According to HSE06 hybrid DFT, Cr2AlC (C2/m) has a density of states N(E) averaged over approximately EF ± 0.4 eV of 0.239 states/eV per atom, a spin polarization near EF of 12.36 % and a largest on-site spin moment of 2.760 Bohr magnetons.
According to MGGAC, NaAgC2 (P4/mmm) has a conduction-band effective mass of 0.38 m_e.
According to DFT-LDA, Ba2Sr2O3 (Cmm2) has a V/N of 27.2 A^3/atom.
According to r2SCAN meta-GGA, cubic perovskite BaNbO3 (under 5 GPa) has a V/N of 13.4 A^3/atom. In experiments on BaNbO3 (Pm-3m) at ambient pressure, the volume is 13.18 Å³/atom (diffraction).
According to DFT (PBEsol), Ba2NiSeO6 (Fm-3m) (remark: not the ground state) has a mass density of 6.854 g cm⁻³, a mean NN distance of 2.078 Å, a cell parameter a of 7.898 Å and a mean bond length between the Ni site and its 6 nearest neighbours of 2.075 Å.
At the SCAN level, ZrTiO4 (C2) (-3% biaxial strain in the (001) plane) shows a calculated band gap of 2.88 eV. Experiment gives unstrained ZrTiO4 (alloy, Pbcn) a band gap of 3.65 eV (diffuse reflectance at room temperature).
According to r2SCAN+rVV10, SnAs2Se4 (R-3m) has a conduction-band effective mass of 0.16 m_e.
At the r2SCAN meta-GGA level, MgIn2P2 (R-3m) shows a lowest Γ-point phonon frequency excluding acoustic modes (imaginary reported as negative) of 65.20 cm^-1.
At the r2SCAN+D3(BJ) level, InSb3Se2Te4 (R3m) shows a mass density of 6.255 g cm⁻³, a mean NN distance of 2.951 Å, a cell parameter a of 4.191 Å, a lattice parameter c of 60.13 Å and a mean bond length between the In site and its 6 nearest neighbours of 2.914 Å.
At the PET-OMAD-S (machine-learned potential) level, Cd2HgSeTe2 (Imm2) shows a Voigt–Reuss–Hill shear modulus of 13.62 GPa, a modulus of elasticity (Hill average) of 36.97 GPa, a Poisson's ratio (Voigt–Reuss–Hill average) of 0.357, a polycrystalline longitudinal elastic wave velocity vl of 3.070 km s⁻¹, a transverse acoustic velocity vT in polycrystalline form of 1.447 km s⁻¹ and a Debye temperature from elastic constants of 152.2 K.
According to r2SCAN meta-GGA, RbLiZnF6 (P312) has a V/N of 15.4 A^3/atom.
According to PBE0, alpha-V2O5 (Pmmn) (uniaxially strained by +4.5% along [010], zero transverse strain) (remark: doubtful: it relaxed to a cell whose proportions differ from the given one's by over 8%; without LO-TO splitting) has a highest optical phonon frequency at Γ of 1134 cm^-1. In experiments on unstrained V2O5 (layered V2O5 (PDF 41-1426), Pmmn), the highest zone-centre phonon is 996 cm⁻¹ (powder, operando Raman spectroscopy).